First-principles data

- marcasite-type FeSe2 [Pnnm, #58]: TASK calculated band gap E_g 0.84 eV [observed: band gap = 0.9 eV]
- ordered Hf0.5Zr0.5O2 [P-4m2, #115]: HSEsol calculated band gap E_g 5.90 eV
- InTe (indium telluride), 2D sheet, two stacked monolayers, same orientation, tellurium over hollow sites: r²SCAN calculated band gap E_g 1.30 eV
- intermetallic GdPtBi [F-43m, #216]: r²SCAN calculated band gap E_g 0.00 eV
- BiSbTe3, 2D sheet, bilayer, parallel stacking, Te above subsurface Te: PBE+D3(BJ) calculated band gap E_g 0.48 eV
- CsCaYTe3 (cesium calcium yttrium telluride) [Cmcm, #63]: GGA-PBEsol calculated band gap E_g 1.43 eV
- CuAu-ordered Ga0.5In0.5Sb: RPBE calculated band gap E_g 0.00 eV [observed: Ga0.5In0.5Sb (alloy, F-43m): band gap = 0.43 eV]
- CdI2 (cadmium iodide), 2D sheet, bilayer, parallel stacking, I above subsurface I: LDA calculated band gap E_g 2.17 eV
- ordered Ga0.5Al0.5As [P3m1, #156]: GW (G0W0 from PBE) calculated band gap E_g 1.55 eV
- Bi2S3, sheet, two layers, parallel, S over a deeper S: PBE+D3(BJ) calculated band gap E_g 0.75 eV
- 1T-HfS2 [P-3m1]: HSE06@PBE calculated band gap E_g 1.73 eV [observed: band gap = 2.06 eV (20 K, transmittance and thermoreflectance)]
- WO2 (tungsten oxide), 2D sheet, two monolayers stacked with a 180° twist, oxygen above oxygen: PBE0@PBE calculated band gap E_g 2.74 eV
- LiScSe2 [P-6m2]: HSE06 calculated band gap E_g 1.53 eV
- ordered Si0.5Sn0.25Ge0.25 [Pmm2, #25], 2/2 SL: GGA-PBEsol calculated band gap E_g 0.00 eV
- Ta2SiS2, 2D sheet, two monolayers stacked with a 180° twist, sulfur above sulfur: r²SCAN calculated band gap E_g 0.00 eV
- KLaTiRuO6 [P4mm, #99], 1/1 SL: HSE06 calculated band gap E_g 0.00 eV
- zinc-blende AlAs [F-43m]: GW (G0W0 from PBE) calculated band gap E_g 2.09 eV [observed: band gap = 2.2 eV (298 K)]
- 1T-HfSe2 [P-3m1, #164]: LDA (remark: doubtful: the gap is so narrow that the bands may be crossed or inverted) calculated band gap E_g 0.03 eV [observed: band gap = 1.1 eV]
- GaP (gallium phosphide): HSE06@PBE calculated band gap E_g 2.30 eV [observed: band gap = 2.26 eV (approximate)]
- MoSeTe, 2D sheet, bilayer, 180° twist, Se on top of Mo: LDA calculated band gap E_g 0.67 eV
- BiSb [P2/m], 1 + 1 superlattice: HSE06 calculated band gap E_g 0.00 eV
- SnGeSeTe [Pmc2_1, #26]: HSE06@PBE calculated band gap E_g 0.96 eV
- Mo: LDA calculated band gap E_g 0.00 eV [observed: band gap = 0 eV (a metal, no gap)]
- GaS (gallium sulfide), 2D sheet, parallel bilayer, S-on-S stacking: revPBE+D3(BJ) calculated band gap E_g 2.29 eV
- TaSnS2 (tantalum tin sulfide) [P6_3/mmc, #194]: GGA-PBE calculated band gap E_g 0.00 eV [observed: band gap = 0 eV (a metal, no gap)]
- La2AlGaO6 (lanthanum aluminum gallium oxide) [P4/mmm, #123], 1/1 SL: GGA-PBEsol calculated band gap E_g 3.37 eV
- Bi2Se3 (bismuth selenide), 2D sheet, bilayer, parallel stacking, Se above subsurface Se: PBE+D4 calculated band gap E_g 0.54 eV
- HfSSe [P6_3mc, #186]: r²SCAN calculated band gap E_g 0.16 eV
- TaAs2 (tantalum arsenide) [C2/m, #12]: HSE06 (remark: doubtful: so small a gap may close between the k-points) calculated band gap E_g 0.10 eV
- ZrCl4 (zirconium chloride) [P2/c, #13]: HSE06 calculated band gap E_g 4.85 eV
- ScSbSeTe2, sheet: vdW-DF2 calculated band gap E_g 1.05 eV
- GaSbSe3 [Cc, #9]: GGA-PBE calculated band gap E_g 1.11 eV